Simulation summary

According to PET-OMat-S (machine-learned potential), tetragonal ordered Na0.5Li0.5BO2 [I-4] (-3.6% uniaxial strain along [110], other dimensions held) has a strain-induced change in total energy of 8.677 meV atom⁻¹ and a uniaxial stress σ (positive in tension) of -9.611 GPa.

At the DFT-PBEsol level, Ba2ZrPbO6 [I4/m] (+1.6% biaxial strain in the (001) plane) shows a strain-induced change in total energy of 5.411 meV atom⁻¹ and a direction-averaged in-plane stress σ_ip (positive for tension) of 3.817 GPa.

According to DFT-PBEsol, Mg3SnSe2Te2 [Pmmm] (+2.25% uniaxial strain along [001], other dimensions held) has a mean density of states in a window of roughly ±0.2 eV centred on E_F of 0.070 states/eV per atom, a strain-induced change in total energy of 3.764 meV atom⁻¹ and a uniaxial stress σ (positive in tension) of 2.130 GPa.

According to MACE-MPA-0 (machine-learned potential), monoclinic Pb2Ge3C5 [C2] has a bulk modulus B_0 of 181 GPa.

At the DFT-PBEsol level, tetragonal WTiO4 [I-4m2] (at 20 GPa) shows a volume of 9.9 Å3/atom.

At the DFT-PBE level, trigonal ordered PbSi0.5Ge1.5 [P3m1] (+3% biaxial strain in the (0001) plane, other dimensions held) shows a mean density of states in a window of roughly ±0.2 eV centred on E_F of 0.193 states/eV per atom and a direction-averaged in-plane stress σ_ip (positive for tension) of 2.553 GPa.

According to DFT-PBE, monoclinic ordered SnS1.25Se0.75 [Cm] (-1% biaxial strain in the (001) plane) has a volume of 25.8 Å3/atom.

According to CHGNet 0.3.0 (machine-learned potential), α-quartz germanium(IV) oxide [P3221] (+0.75% biaxial strain in the (11-20) plane) has a volume of 14.5 Å3/atom. When unstrained GeO2 (P3121) is measured, the volume is 13.54 Å³/atom (298 K, diffraction).

At the HSE06@PBE level, Ca2BiTaO6 [I4/m] (on the lattice of Sr2BiTaO6) shows a computed bandgap of 3.83 eV.

At the DFT (r2SCAN) level, monoclinic LuScSi2O7 [C2] (at 8 GPa) (remark: doubtful) shows a m_e* of 2.00 m_e.

At the MACE-MPA-0 (machine-learned potential) level, orthorhombic zinc telluride [Cmcm] shows a volume of 24.2 Å3/atom. In the lab, ZnTe (F-43m) shows a volume of 28.22 Å³/atom (diffraction).

According to DFT-PBEsol, orthorhombic LiMg14Ti [Amm2] has a formation energy of 0.05 eV per atom.

At the DFT-PBE level, monoclinic AuCu4Al5 [C2/m] shows an average nearest-neighbor distance at the 10-coordinate Au site of 2.678 Å.

According to DFT-PBEsol, 2H-gallium(III) antimonide (-1% biaxial strain in the (0001) plane) (remark: doubtful: the gap is so narrow that the bands may be crossed or inverted) has a computed E_g (direct) of 0.073 eV. Experimentally, GaSb (P63mc) has a band gap of 0.84 eV (nanostructure, monochromated valence EELS onset).

According to PET-MAD-S 1.6 (machine-learned potential), IrCuAl2 [P4/mmm] (at 4 GPa) has a volume of 12.9 Å3/atom.

According to DFT-PBEsol, monoclinic TaNb2N3 [C2/m] (at 5 GPa) has a mean density of states in a window of roughly ±0.4 eV centred on E_F of 0.405 states/eV per atom.

At the DFT-PBEsol level, cubic ThGd [Pm-3m] (remark: not the ground state) shows a maximum atom-resolved spin moment of 7.061 μB.

According to DFT-PBEsol, tetragonal MnFePtPd [P4mm] has a computed bandgap of 0.00 eV.

At the rSCAN level, a nanosheet of nickelous oxide (remark: doubtful) shows a WF of 5.03 eV.

According to MEAM (force field), trigonal MnCoNi [P3m1] has a bulk modulus B_0 of 182 GPa.

According to DFT-PBE, kesterite-type copper zinc tin selenide (-4.5% uniaxial strain along [001], other dimensions held) has a mean nearest-neighbour distance of 2.431 Å, a d_min(Cu–first shell) of 2.399 Å and a maximum distance from Cu to its first-shell neighbors of 2.404 Å.

According to rev-vdW-DF2, trigonal ScAlBN3 [P3m1] has a volume of 9.6 Å3/atom.

At the WC level, vacancy-ordered double perovskite cesium chlorostannate shows a volume of 31.2 Å3/atom. As measured, it has a volume of 30.78 Å³/atom (diffraction).

At the rigid-ion Morse (force field) level, cubic ordered Mg0.5Zn0.5Al2O4 [F-43m] (+1.5% biaxial strain in the (111) plane) shows a strain-induced change in total energy of 5.427 meV atom⁻¹ and a direction-averaged in-plane stress σ_ip (positive for tension) of 6.085 GPa.

At the DFT-PBE level, trigonal ScLuO3 [P3m1] shows a computed E_g (direct) of 4.149 eV.

At the hybrid DFT (HSE06) level, a nanosheet of AlVSe4 (remark: doubtful: the step to a band edge, which was taken from another method's bands, may not hold here) shows a WF of 5.45 eV.

According to SevenNet-0 (machine-learned potential), tetragonal TiNbC2 [P4/mmm] has a volume of 10.9 Å3/atom.

At the DFT-PBE level, Na2Mn2PAs [P4mm] shows a magnetic moment per atom of 0.00 Bohr magnetons per atom.

At the SevenNet-l3i5 (machine-learned potential) level, Cd2Hg2S3Se [Cm] shows a formation energy of -0.40 eV per atom.

According to PBE+D3(BJ), monoclinic ordered InSe0.5S0.5 [Pm] has a d_min(Se–first shell) of 2.649 Å and a maximum distance from Se to its first-shell neighbors of 2.656 Å.

According to SevenNet-l3i5 (machine-learned potential), TiGeC2 [P3m1] has a volume of 12.8 Å3/atom.

According to DFT-PBEsol, monoclinic Fe3PtB4 [Pm] (on the lattice of Fe3CoB4) has a mean nearest-neighbour distance of 1.930 Å and an average nearest-neighbor distance at the 7-coordinate Pt site of 2.184 Å.